DFT results

Ba2Sr(PO4)2 [R-3m]
functional: r²SCAN
clamped-ion dielectric permittivity ε(∞): 3.07
optical index n: 1.75
birefringence Δn: 0.007
sub-bandgap reflectance: 0.075
electronic dipole polarizability: 18.0 Å³ per formula unit
highest polar LO phonon frequency: 1155 cm^-1

LiZnPS4 [I-4]
functional: r²SCAN
clamped-ion dielectric permittivity ε(∞): 4.53
ionic dielectric constant: 2.72
optical index n: 2.13
birefringence Δn: 0.018
sub-bandgap reflectance: 0.130
electronic dipole polarizability: 19.3 Å³ per formula unit

HoMoO4F [P21/c]
functional: HSE
clamped-ion dielectric permittivity ε(∞): 3.36
optical index n: 1.83
birefringence Δn: 0.047
sub-bandgap reflectance: 0.086
electronic dipole polarizability: 10.1 Å³ per formula unit

33R-SiC
functional: r²SCAN
clamped-ion dielectric permittivity ε(∞): 6.61
ionic dielectric constant: 3.32
optical index n: 2.57
birefringence Δn: 0.041
sub-bandgap reflectance: 0.194
electronic dipole polarizability: 3.21 Å³ per formula unit
experimental value: SiC (moissanite, P63mc): size of the birefringence = 0.043 (synthetic); SiC (phase not stated): electronic permittivity = 6.7 (table mostly at 300 K); SiC (α, wurtzite, P63mc): refractive index = 2.65 (300 K)

Bi2TiO5 [Cmc21]
functional: HSE
clamped-ion dielectric permittivity ε(∞): 4.81
optical index n: 2.19
birefringence Δn: 0.010
sub-bandgap reflectance: 0.140
electronic dipole polarizability: 16.6 Å³ per formula unit

MnScInF6 [P312]
functional: r2SCAN+U and HSE06
clamped-ion dielectric permittivity ε(∞): 2.42
ionic dielectric constant: 11.1
optical index n: 1.55
birefringence Δn: 0.010
sub-bandgap reflectance: 0.047
electronic dipole polarizability: 12.0 Å³ per formula unit

Ba4Ru3O10 [Cmce]
functional: PBEsol+U
clamped-ion dielectric permittivity ε(∞): 14.8
ionic dielectric constant: 30.1
optical index n: 3.84
birefringence Δn: 2.687
sub-bandgap reflectance: 0.345
electronic dipole polarizability: 48.0 Å³ per formula unit

CeZrF7 [P21]
functional: HSE
clamped-ion dielectric permittivity ε(∞): 2.16
optical index n: 1.47
birefringence Δn: 0.008
sub-bandgap reflectance: 0.036
electronic dipole polarizability: 10.3 Å³ per formula unit

AgAlTeSe [I212121]
functional: r2SCAN and r2SCAN+rVV10
clamped-ion dielectric permittivity ε(∞): 6.89
ionic dielectric constant: 2.16
optical index n: 2.62
birefringence Δn: 0.060
sub-bandgap reflectance: 0.201
electronic dipole polarizability: 17.2 Å³ per formula unit

SbB2O4F [P32]
functional: r²SCAN
clamped-ion dielectric permittivity ε(∞): 3.49
ionic dielectric constant: 11.4
optical index n: 1.87
birefringence Δn: 0.059
sub-bandgap reflectance: 0.092
electronic dipole polarizability: 9.15 Å³ per formula unit

beta-Cu2V2O7
functional: r2SCAN and HSE06
clamped-ion dielectric permittivity ε(∞): 4.11
ionic dielectric constant: 4.23
optical index n: 2.03
birefringence Δn: 0.210
sub-bandgap reflectance: 0.115
electronic dipole polarizability: 17.8 Å³ per formula unit
experimental value: refractive index = 2.055 (β, at 589 nm)

Hg6Si2O7 [C2/m]
functional: HSE
clamped-ion dielectric permittivity ε(∞): 4.92
optical index n: 2.22
birefringence Δn: 0.427
sub-bandgap reflectance: 0.143
electronic dipole polarizability: 34.6 Å³ per formula unit
experimental value: refractive index = 2.1 (at 589 nm, least principal value)

Ba3CoTa2O9 [P-3m1]
functional: HSE
clamped-ion dielectric permittivity ε(∞): 4.33
optical index n: 2.08
birefringence Δn: 0.015
sub-bandgap reflectance: 0.123
electronic dipole polarizability: 25.9 Å³ per formula unit

SrNb2O4 [Pbcm]
functional: HSE
clamped-ion dielectric permittivity ε(∞): 7.63
optical index n: 2.76
birefringence Δn: 1.108
sub-bandgap reflectance: 0.219
electronic dipole polarizability: 15.4 Å³ per formula unit

alpha-Ga2O3 [R-3c]
functional: r²SCAN
clamped-ion dielectric permittivity ε(∞): 4.01
ionic dielectric constant: 10.1
optical index n: 2.00
birefringence Δn: 0.029
sub-bandgap reflectance: 0.111
electronic dipole polarizability: 5.76 Å³ per formula unit
experimental value: electronic permittivity = 3.69 (α, corundum); Ga2O3 (R-3c): refractive index = 2.01 (film, 269 nm, at 633 nm, spectroscopic ellipsometry)

tetragonal Rb2TeBr6
functional: r2SCAN and r2SCAN+rVV10
clamped-ion dielectric permittivity ε(∞): 3.96
ionic dielectric constant: 3.87
optical index n: 1.99
birefringence Δn: 0.012
sub-bandgap reflectance: 0.110
electronic dipole polarizability: 36.4 Å³ per formula unit